DFT results

At the DFT-r2SCAN level, olivine-type BeAl$_{2}$O$_{4}$ (evaluated at temperature T = 300 K) shows a phonon frequency at 50% of cumulative κ$_{lat}$ (grain size 100 nm) of 203 cm⁻¹ and a phonon frequency at 90% of cumulative κ$_{lat}$ (grain size 100 nm) of 396 cm⁻¹.
According to r²SCAN+rVV10, Ba1 Mo3 Te3 (#176) has a bandgap calculated with spin–orbit coupling (SOC) of 0.00 eV.
In the lab, O2 V1 (P21/c) shows a thermal conductivity of 3.5 W/(m K) (polycrystal, 99% dense, 295 K, laser flash). At the r²SCAN+U level, O2 V1 (#2) (evaluated at temperature T = 300 K) shows a phonon thermal conductivity of 4.2 W/m·K, a monoisotopic lattice thermal conductivity of 4.2 W/m·K, a lattice thermal conductivity including grain-boundary scattering (100 nm grains) of 3.4 W/m·K, a thermal diffusivity α (lattice only) of 1.6 mm²/s, a volumetric specific heat at constant volume of 2.71 MJ/(m³ K) and a heat-capacity-weighted anharmonic linewidth-to-frequency ratio in percent of 3.2.
At the r²SCAN+rVV10 and HSE06 level, H12 N8 Ni1 O6 (#165) shows a high-frequency relative permittivity of 2.66, an ionic dielectric constant of 2.64, an index of refraction of 1.63, a birefringence of 0.104, a reflectance in the transparent region below the gap of 0.058 and an electronic part of the polarisability (α$_{el}$) of 17.6 Å³ per formula unit.
At the r²SCAN+rVV10 level, Pd2 Se3 (#63) shows an average on-site force constant of Pd of 163 N/m and an average on-site force constant of Se of 140 N/m.
At the r²SCAN+rVV10 level, La3CuSiSe7 (P63) shows a 298 K rms displacement ⟨u_c²⟩^(1/2) of lanthanum atoms of 0.092 angstrom, an rms vibrational amplitude of lanthanum in a direction perpendicular to c at 298 K of 0.088 angstrom, a 298 K rms displacement ⟨u_c²⟩^(1/2) of copper atoms of 0.161 angstrom, an rms vibrational amplitude of copper in a direction perpendicular to c at 298 K of 0.100 angstrom, a 298 K rms displacement ⟨u_c²⟩^(1/2) of silicon atoms of 0.081 angstrom and an rms vibrational amplitude of silicon in a direction perpendicular to c at 298 K of 0.092 angstrom.
At the HSE06+SOC level, holes in SrBiO3 (C2/c) shows a thermopower at 600 K for a doping level of 1e+18 cm⁻³ of 724 μV K⁻¹, a thermopower at 600 K for a doping level of 1e+19 cm⁻³ of 525 μV K⁻¹, a thermopower at 600 K for a doping level of 1e+20 cm⁻³ of 326 μV K⁻¹ and a thermopower at 600 K for a doping level of 1e+21 cm⁻³ of 124 μV K⁻¹.
According to r²SCAN+SOC, holes in Ba3 O6 W1 (#2) has a thermopower at 600 K for a doping level of 1e+18 cm⁻³ of 772 μV K⁻¹, a thermopower at 600 K for a doping level of 1e+19 cm⁻³ of 573 μV K⁻¹, a thermopower at 600 K for a doping level of 1e+20 cm⁻³ of 375 μV K⁻¹ and a thermopower at 600 K for a doping level of 1e+21 cm⁻³ of 175 μV K⁻¹.